Tl2PbBr4 in Cc by r2SCAN+rVV10 => bulk modulus 25 GPa
orthorhombic CrB in Pnma by PBE => bulk modulus 300 GPa [measured: CrB (Cmcm): bulk modulus 269 GPa (powder, X-ray diffraction under hydrostatic compression)]
orthorhombic In5P3Te3 in Pmm2 by r2SCAN+rVV10 => bulk modulus 46 GPa
BaB2O3F2 in P21 by r2SCAN => bulk modulus 93 GPa
hexagonal YAuAl in P-62m, non-spin-polarized by r2SCAN => bulk modulus 101 GPa
trigonal Gd2NH2 in P-3m1 by r2SCAN => bulk modulus 112 GPa
cubic ReTeSe in F-43m by r2SCAN => bulk modulus 81 GPa
hexagonal ReFeP in P-62m, non-spin-polarized by r2SCAN => bulk modulus 312 GPa
TlInGeTe4 in I-4 by r2SCAN+rVV10 => bulk modulus 17 GPa
cubic ErMg3 in Fm-3m by PBE => bulk modulus 41 GPa
Nd2FeOs3B4 in C2 by PBE => bulk modulus 178 GPa
HfPdSb in Pnma by r2SCAN => bulk modulus 141 GPa
Li4Mo3O11 in C2 by r2SCAN => bulk modulus 17 GPa
tetragonal VSi2O6 in P4_2/mnm by PBE => bulk modulus 256 GPa
orthorhombic Cr2Ir3B4 in Cmmm by r2SCAN => bulk modulus 280 GPa
BiCuF6 in R-3 by r2SCAN => bulk modulus 99 GPa
orthorhombic Y3Ir4Ga4 in Immm by r2SCAN => bulk modulus 136 GPa
triclinic K2Sr2Mo3O12 in P1 by r2SCAN => bulk modulus 29 GPa
TiMoBe4 in F-43m by r2SCAN => bulk modulus 165 GPa
tetragonal CaHo2S4 in I-42d, non-spin-polarized by PBE => bulk modulus 67 GPa
rhombohedral Ta2WMoC3 in R3m, non-spin-polarized by r2SCAN => bulk modulus 315 GPa
CrVTcO6 in P42nm by r2SCAN+U => bulk modulus 246 GPa
LaScIr4 in F-43m by r2SCAN => bulk modulus 205 GPa
rhombohedral MgVH4 in R-3m, non-spin-polarized by PBE => bulk modulus 105 GPa